Simulation summary

compound; space group; system; method; remark; result; expt.
PtCuAl2; No. 123; -; PBEsol; -; "electronic DOS in a window of about ±0.2 eV centered on the Fermi energy 0.250 states/eV per atom; average Fermi velocity 10.19 10⁵ m/s; polycrystalline shear modulus in the Voigt-Reuss-Hill approximation 49.30 GPa; isotropic Young's modulus in the Voigt–Reuss–Hill (VRH) scheme 134.7 GPa; elastic modulus C11 258.1 GPa; elastic modulus C12 86.29 GPa"; -
NaAg2; No. 227; -; PBEsol; -; "electronic DOS in a window of about ±0.2 eV centered on the Fermi energy 0.276 states/eV per atom; polycrystalline shear modulus in the Voigt-Reuss-Hill approximation 28.16 GPa; isotropic Young's modulus in the Voigt–Reuss–Hill (VRH) scheme 72.78 GPa; elastic modulus C11 86.02 GPa; elastic modulus C12 44.53 GPa; elastic modulus C44 34.56 GPa"; -
CSiGe2; P-4m2; -; PBEsol; -; "electronic DOS in a window of about ±0.2 eV centered on the Fermi energy 0.072 states/eV per atom; polycrystalline shear modulus in the Voigt-Reuss-Hill approximation 75.64 GPa; isotropic Young's modulus in the Voigt–Reuss–Hill (VRH) scheme 184.9 GPa; elastic modulus C11 204.7 GPa; elastic modulus C12 50.73 GPa; elastic modulus C13 70.48 GPa"; -
ZrTiC; No. 160; -; PBE; -; "electronic DOS in a window of about ±0.2 eV centered on the Fermi energy 0.565 states/eV per atom; average Fermi velocity 3.160 10⁵ m/s"; -
NbZrN2; P-6m2; -; r2SCAN; -; "electronic DOS in a window of about ±0.2 eV centered on the Fermi energy 0.375 states/eV per atom; direction-averaged Drude plasma frequency 4.155 eV; basal-plane Drude plasma energy ħω_p 3.439 eV; intraband plasma energy for polarisation parallel to the c axis 5.305 eV; ρ0λ averaged over transport directions 13.50 10⁻¹⁶ Ω m²; bulk resistivity × MFP, basal plane 19.26 10⁻¹⁶ Ω m²"; -
RuAgCu2; No. 156; -; r2SCAN; -; "electronic DOS in a window of about ±0.2 eV centered on the Fermi energy 0.752 states/eV per atom; average Fermi velocity 4.482 10⁵ m/s; direction-averaged Drude plasma frequency 6.305 eV; basal-plane Drude plasma energy ħω_p 6.847 eV; intraband plasma energy for polarisation parallel to the c axis 5.051 eV; ρ0λ averaged over transport directions 7.357 10⁻¹⁶ Ω m²"; -
TaTiMo2; No. 10; on the lattice of TaWMo2; r2SCAN; -; "electronic DOS in a window of about ±0.2 eV centered on the Fermi energy 1.119 states/eV per atom; average Fermi velocity 3.893 10⁵ m/s; direction-averaged Drude plasma frequency 6.565 eV; ρ0λ averaged over transport directions 6.238 10⁻¹⁶ Ω m²"; -
ZrMoN; P3m1; -; LDA; -; "electronic DOS in a window of about ±0.2 eV centered on the Fermi energy 0.310 states/eV per atom; average Fermi velocity 5.774 10⁵ m/s"; -
AgSn3; No. 164; on the lattice of AgIn3; PBE; -; electronic DOS in a window of about ±0.2 eV centered on the Fermi energy 0.511 states/eV per atom; -
hcp strontium; No. 194; -; PBEsol; -; "electronic DOS in a window of about ±0.2 eV centered on the Fermi energy 1.371 states/eV per atom; average Fermi velocity 2.481 10⁵ m/s; direction-averaged Drude plasma frequency 2.179 eV; basal-plane Drude plasma energy ħω_p 2.010 eV; intraband plasma energy for polarisation parallel to the c axis 2.482 eV; ρ0λ averaged over transport directions 29.61 10⁻¹⁶ Ω m²"; -
W2IrCu; No. 25; on the lattice of W2IrPt; RPBE; -; "electronic DOS in a window of about ±0.2 eV centered on the Fermi energy 0.668 states/eV per atom; average Fermi velocity 3.906 10⁵ m/s"; -
beta1-trinickel silicide; -; -0.8% uniaxial strain along [111]; PBE; doubtful; electronic DOS in a window of about ±0.2 eV centered on the Fermi energy 0.475 states/eV per atom; -
B1 scandium monosulfide; -; -; RPBE; -; "electronic DOS in a window of about ±0.2 eV centered on the Fermi energy 0.570 states/eV per atom; average Fermi velocity 6.865 10⁵ m/s; direction-averaged Drude plasma frequency 6.349 eV; ρ0λ averaged over transport directions 8.900 10⁻¹⁶ Ω m²"; -
W2RuCu; No. 139; on the lattice of Ta2RuCu; PBE; -; "electronic DOS in a window of about ±0.2 eV centered on the Fermi energy 1.036 states/eV per atom; average Fermi velocity 3.215 10⁵ m/s"; -
CsCl-type CaPd; Pm-3m; -; rSCAN; -; electronic DOS in a window of about ±0.2 eV centered on the Fermi energy 0.369 states/eV per atom; -
In; I4/mmm; -; WC; -; "electronic DOS in a window of about ±0.2 eV centered on the Fermi energy 0.450 states/eV per atom; average Fermi velocity 15.07 10⁵ m/s; direction-averaged Drude plasma frequency 10.56 eV; basal-plane Drude plasma energy ħω_p 10.70 eV; intraband plasma energy for polarisation parallel to the c axis 10.26 eV; ρ0λ averaged over transport directions 7.143 10⁻¹⁶ Ω m²"; plasma energy = 10.9 eV (unrestricted Drude plus two-Lorentz fit)
orthorhombic molybdenum monoboride; -; -; r2SCAN; -; "electronic DOS in a window of about ±0.2 eV centered on the Fermi energy 0.418 states/eV per atom; average Fermi velocity 6.093 10⁵ m/s; direction-averaged Drude plasma frequency 6.919 eV; ρ0λ averaged over transport directions 7.160 10⁻¹⁶ Ω m²"; -
SrPb; No. 63; -; LAK; -; electronic DOS in a window of about ±0.2 eV centered on the Fermi energy 0.433 states/eV per atom; -
rocksalt tantalum carbide; -; -; PBEsol; -; "electronic DOS in a window of about ±0.2 eV centered on the Fermi energy 0.308 states/eV per atom; average Fermi velocity 9.815 10⁵ m/s; direction-averaged Drude plasma frequency 8.286 eV; ρ0λ averaged over transport directions 6.963 10⁻¹⁶ Ω m²"; plasma energy = 7.9 eV (fit to optical phase data)
hcp rhenium; No. 194; -; PBEsol; -; "electronic DOS in a window of about ±0.2 eV centered on the Fermi energy 0.783 states/eV per atom; average Fermi velocity 5.164 10⁵ m/s; direction-averaged Drude plasma frequency 7.720 eV; basal-plane Drude plasma energy ħω_p 7.096 eV; intraband plasma energy for polarisation parallel to the c axis 8.837 eV; ρ0λ averaged over transport directions 5.833 10⁻¹⁶ Ω m²"; -
TaMoN; No. 160; -; PW91; -; "electronic DOS in a window of about ±0.2 eV centered on the Fermi energy 0.596 states/eV per atom; average Fermi velocity 4.019 10⁵ m/s"; -
Nb3MoN4; No. 187; -; r2SCAN; -; "electronic DOS in a window of about ±0.2 eV centered on the Fermi energy 0.264 states/eV per atom; polycrystalline shear modulus in the Voigt-Reuss-Hill approximation 191.0 GPa; isotropic Young's modulus in the Voigt–Reuss–Hill (VRH) scheme 482.4 GPa; elastic modulus C11 618.4 GPa; elastic modulus C12 221.6 GPa; elastic modulus C13 180.4 GPa"; -
zirconium monotelluride; No. 187; -; PBEsol; doubtful; electronic DOS in a window of about ±0.2 eV centered on the Fermi energy 0.146 states/eV per atom; -
fcc aluminum; -; -; WC; -; "electronic DOS in a window of about ±0.2 eV centered on the Fermi energy 0.403 states/eV per atom; average Fermi velocity 14.17 10⁵ m/s; direction-averaged Drude plasma frequency 12.45 eV; ρ0λ averaged over transport directions 5.008 10⁻¹⁶ Ω m²"; plasma energy = 15 eV, product of resistivity and mean free path = 7.6 10⁻¹⁶ Ω m² (single crystal, by Fuchs' model, residual resistivity against thickness)